WC run on In3PAsSb(010) surface [Cm], 4.4 Å thick finished: theoretical direct gap E_g,dir = 1.626 eV
GLLB-SC run on Al3GaP4 [Cm], (010) surface, 5.8 Å film finished: theoretical direct gap E_g,dir = 2.513 eV
HSE03 run on thallium monoselenide(101) surface [I4/mcm], 7.8 Å thick (remark: doubtful: the cells may differ in a second way, such as a distortion that only some of them made, so their differences needn't come from the stated change) finished: theoretical direct gap E_g,dir = 1.219 eV; vs experiment: bulk TlSe (I4/mcm): smallest direct gap = 0.99 eV (in the basal plane, polarised optical measurement)
revPBE run on In3P2Sb(11-20) surface [P3m1], 6.5 Å thick finished: theoretical direct gap E_g,dir = 0.605 eV
GGA-PBE run on orthorhombic zinc germanium dinitride(100) surface [Pna21], 10.9 Å thick finished: theoretical direct gap E_g,dir = 1.234 eV; vs experiment: bulk ZnGeN2 (orthorhombic, Pna21): band gap = 3.3 eV (direct)
DFT-LDA run on bulk Janus 3R-MoSSe, two-dimensional crystal, 1 monolayer finished: theoretical direct gap E_g,dir = 1.594 eV
GGA-PBEsol run on ScHgGaO4(11-20) surface [R3m], 8.3 Å thick finished: theoretical direct gap E_g,dir = 1.629 eV
HSE06@PBE run on Al6SbAs5(10-10) surface [P31m], 18.3 Å thick finished: theoretical direct gap E_g,dir = 2.062 eV
HSEsol run on marcasite-type RuSb2 [Pnnm], (010) surface, 13.3 Å film (remark: doubtful: the step to a band edge, which was taken from another method's bands, may not hold here) finished: theoretical direct gap E_g,dir = 0.755 eV; vs experiment: bulk RuSb2 (orthorhombic marcasite-type, Pnnm): smallest direct gap = 0.79 eV (single crystal, along c, infrared reflectivity)
r²SCAN run on GaAlPSb [P3m1], (11-20) surface, 8.3 Å film finished: theoretical direct gap E_g,dir = 1.475 eV
HSE06@PBE run on tetragonal zirconium oxide finished: theoretical direct gap E_g,dir = 6.206 eV; vs experiment: ZrO2 (tetragonal, P42/nmc): smallest direct gap = 5.87 eV (film, nanostructure, 5 nm layers in Al2O3 nanolaminate, Al2O3 absorption subtracted, optical transmission and reflection)
WC run on MgO [Fm-3m], (001) surface, 17.0 Å film finished: theoretical direct gap E_g,dir = 3.659 eV; vs experiment: bulk MgO (Fm-3m): band gap = 7.8 eV (direct)